First-principles data

When RhHo (Pm-3m) is measured, the formation enthalpy is -174 kJ/mol (298 K, high temperature calorimetry). Within r2SCAN, CsCl-type RhHo is found to have an E_f of -0.97 eV per atom. Bi2Sr4Te (I-42d) was studied in r2SCAN+rVV10, where its cell volume per atom equals 36.4 Å3/atom. Within G0W0 with spin-orbit coupling, Cd2TeS (Pmc21) is found to have a calculated electronic band gap of 1.67 eV. Al16YSr7Si16O64 (P-3) was studied in r2SCAN (remark: the magnetic order is undecided), where its net magnetic moment μ equals 0.01 μB/atom. The (20-21) surface of Sc3Pd2In3 (P-62m) was studied in r2SCAN, where its E_surf equals 1.25 J m-2. FeTc2Ge5 (P-4n2) was studied in r2SCAN, where its calculated lowest direct bandgap equals 0.42 eV. In the lab, TaErO4 (P2/c) shows a volume of 12.17 Å³/atom (diffraction). TaErO4 (C2/c) was studied in r2SCAN, where its cell volume per atom equals 12.0 Å3/atom. RbScSnO4 (Pm) was studied in r2SCAN, where its cell volume per atom equals 16.7 Å3/atom. a Ni7Ta3(010) slab (P-1) (no spin) was studied in r2SCAN, where its E_surf equals 2.84 J m-2. an ordered In0.5GaAl0.5O3(40-1) slab (Cm) was studied in r2SCAN, where its E_surf equals 1.08 J m-2. Within r2SCAN, In28Ga3O48B (P1) (no spin) is found to have an E_f of -1.84 eV per atom. Within r2SCANh, Zn12Ge5O24S (P1) is found to have a calculated electronic band gap of 2.78 eV.